K4CdV5O15Cl (P4): theory against experiment

Volume. Measurements give 16.97 Å³/atom (diffraction). Calculations give 16.96 Å³/atom with r2SCAN.